Simulation summary

When SnGe3Se4 [Pm] (+0.75% uniaxial strain along [010]) is calculated with DFT-PBE, the theoretical E$_g$ is 0.61 eV.

We ran DFT-PBE on VMn [Pm$\bar{3}$m] (under +1.8% shear between [001] and [110]) and found that its theoretical E$_g$ is 0.00 eV.

We ran DFT-PBEsol on W$_3$C [Pnma] (ε$_{biax}$ = -1.6% in the (010) plane) and found that its theoretical E$_g$ is 0.00 eV.

We ran DFT-PBEsol on InBNAs [R3m] (constrained to the InBNP lattice) and found that its theoretical E$_g$ is 0.00 eV.

When Nb3Mn8Al [P3m1] is calculated with DFT-PBE, the theoretical E$_g$ is 0.00 eV.

We ran rev-vdW-DF2 on SbBP$_2$ [P$\bar{3}$m1] and found that its theoretical E$_g$ is 0.00 eV.

When a freestanding sheet of In$_2$GaTe$_3$ (constrained to the In$_2$GaSe$_3$ lattice) is calculated with HSE06@PBE, the theoretical E$_g$ is 1.44 eV.

We ran DFT-HSE06 on Sr$_2$ZrVO$_6$ [P4/mmm] and found that its theoretical E$_g$ is 0.00 eV.

When Au$_2$CuSn$_3$ [Cm] (-3% biaxial (010) strain at constant perpendicular cell length) is calculated with DFT (LDA), the theoretical E$_g$ is 0.00 eV.

We ran optB86b-vdW on Pd$_3$Au$_3$Sn$_2$ [P$\bar{6}$m2] (constrained to the Ni$_3$Au$_3$Sn$_2$ lattice) and found that its theoretical E$_g$ is 0.00 eV.

When Na$_2$MgF$_4$ [I4/mmm] is calculated with DFT-PBEsol, the theoretical E$_g$ is 5.84 eV.

We ran DFT-PBE on RbKRe4As4 [C2/m] (+1.5% biaxial strain in the (010) plane) and found that its theoretical E$_g$ is 0.00 eV.

We ran GW (G0W0 from PBE) on SnSi$_5$ [P31m] and found that its theoretical E$_g$ is 0.68 eV.

We ran DFT-PBE on Y$_4$Pd$_4$GaBi [P4/m] and found that its theoretical E$_g$ is 0.00 eV.

We ran GW (G0W0 from PBE) on cubic perovskite PbSnO$_3$ [Pm$\bar{3}$m] and found that its theoretical E$_g$ is 2.61 eV. As measured, PbSnO3 (Fd-3m) has a band gap of 2.8 eV (powder, UV-vis diffuse reflectance).

When NaCl-type BaTe (+2.4% [001] uniaxial strain) is calculated with PBEsol+SOC, the theoretical E$_g$ is 1.24 eV.

We ran DFT-PBE on CaMgHfGe2 [Cmmm] (+1% biaxial strain in the (001) plane) and found that its theoretical E$_g$ is 0.00 eV.

When ZrSnSe$_4$ [I$\bar{4}$] is calculated with PBE0@PBE, the theoretical E$_g$ is 2.35 eV.

We ran DFT-PBEsol on AuAg$_2$ [I4/mmm] (constrained to the AuCu$_2$ lattice) and found that its theoretical E$_g$ is 0.00 eV.

When In$_2$PBi [R3m] (constrained to the In$_2$PSb lattice) is calculated with DFT-PBEsol, the theoretical E$_g$ is 0.00 eV.

When HfSn3O8 [P-42m] is calculated with GW (G0W0 from PBE), the theoretical E$_g$ is 3.00 eV.

When MgZn3O4 [P3m1] is calculated with PBE0@PBE, the theoretical E$_g$ is 3.56 eV. When Mg0.25Zn0.75O (alloy, wurtzite, P63mc) is measured, the band gap is 3.8 eV (film, 300 K, optical absorption).

We ran DFT-r2SCAN on Mn$_5$CdSe [P4/mmm] and found that its theoretical E$_g$ is 0.00 eV.

When InGa$_3$Al$_2$P$_2$As$_4$ [P1] (uniaxial [100] strain of +2%, laterally clamped) is calculated with HSE06@PBE, the theoretical E$_g$ is 1.66 eV.